Simulation summary

[r²SCAN] Zr2CTe in No. 194: mean density of states in a window of roughly ±0.2 eV centred on EF = 0.227 states/eV per atom
[BLYP] wolframite-type nickel tungstate, +1% strain applied along the [100] axis (remark: not the ground state): largest on-site spin moment = 1.560 μ_B [experiment: unstrained NiWO4 (P2/c): ordered moment = 2.25 μB (single crystal, for Ni, single-crystal neutron diffraction)]
[r2SCAN+D3(BJ)] α-cristobalite SiO2 in P41212 (remark: doubtful: it includes the strain energy of another functional's geometry): E − E(P6222) = 4.59 meV per atom
[DFT-LDA] WMoO6, sheet, +2.4% biaxial strain in its plane: CBM effective mass = 0.76 m_e
[r²SCAN] LaTiNO2 in No. 51: orientationally averaged effective hole mass (harmonic average) = 0.497 m_e
[PBE+U] CaNi2Nb2O7 in No. 139: a-axis length = 3.981 angstrom, length of lattice vector c = 19.07 angstrom
[GGA-PBE] NiCuAl2 in P4/mmm, +3.6% biaxial strain in the (001) plane: cell volume per atom = 13.0 Å³ per atom
[r²SCAN] Ti2IrNiSi2 in P21/m, +1.5% uniaxial strain along [001]: cell volume per atom = 13.8 Å³ per atom
[GGA-PBEsol] BaGe in Cmcm, -2% uniaxial strain along [001]: a-axis length = 5.023 angstrom, b = 12.07 angstrom, length of lattice vector c = 4.163 angstrom, D_calc = 5.524 g cm⁻³, nearest-neighbor distance averaged over all atoms = 2.990 angstrom, shortest center-to-vertex distance in the Ge coordination polyhedron = 2.593 angstrom [experiment: BaGe (Cmcm): a = 5.062, b = 11.954, c = 4.301 Å (X-ray diffraction, on the paper's own axes)]
[PBE0@PBE] cubic perovskite barium stannate, -0.5% strain applied along the [001] axis: theoretical minimum vertical band gap = 3.188 eV [experiment: unstrained BaSnO3 (cubic perovskite, Pm-3m): smallest direct gap = 3.57 eV (single crystal, 300 K, STEM-EELS)]
[PET-OMAD-S (machine-learned potential)] Al4PN3 in No. 215: ΔEf = -0.98 eV per atom
[PET-OMat-S (machine-learned potential)] NaAs in No. 19: cell volume per atom = 24.9 Å³ per atom
[GGA-PBE] NaCrP2S7 in No. 5, +2.4% biaxial strain parallel to (001) (remark: doubtful): theoretical energy gap = 1.23 eV
[GGA-PBE] Na2CaNI in P4/mmm: a-axis length = 4.960 angstrom, length of lattice vector c = 4.739 angstrom, D_calc = 3.232 g cm⁻³, nearest-neighbor distance averaged over all atoms = 2.626 angstrom
[GGA-PBEsol] ZrPI, ultrathin sheet, ε_biax = +2% in plane: CBM effective mass = 0.62 m_e
[rev-vdW-DF2] ice XI (water): ΔEf = -1.06 eV per atom [experiment: H2O (ice, P63/mmc): formation enthalpy = -70.4 kcal/mol (273 K, at 0 C, from gaseous H2 and O2)]
[r2SCANh] La2ScAlO6 in P21/c: theoretical energy gap = 5.93 eV
[r²SCAN] gallium phosphate (GaPO4) in No. 82 (remark: without LO-TO splitting): maximum zone-center phonon frequency (no LO-TO splitting) = 1063 cm⁻¹
[RPBE] MgCd3Hg3Te7 in R3m: orientationally averaged effective hole mass (harmonic average) = 0.113 m_e
[PBE+D3(BJ)] BiSe in Fm-3m: ΔEf = -0.19 eV per atom [experiment: BiSe (P-3m1): formation enthalpy = -44 kJ/mol (298.15 K, solution calorimetry)]
[r²SCAN] manganese selenate (MnSeO4) in No. 63, ISPIN = 1: energy relative to the FM-initialized state = 1621 meV per Mn atom
[GGA-PBE] Cu2MgSiO4 in No. 164: cell volume per atom = 11.1 Å³ per atom
[r²SCAN] Au2Cu2InSn in No. 107, sheared by +3.38% between the [110] and [001] axes: nearest-neighbor distance averaged over all atoms = 2.685 angstrom, shortest center-to-vertex distance in the Sn coordination polyhedron = 2.761 angstrom, longest Sn bond length in the first coordination shell = 2.978 angstrom
[HSE06@PBE] ordered InAl0.5Ga0.5O3 in No. 146: theoretical energy gap = 3.76 eV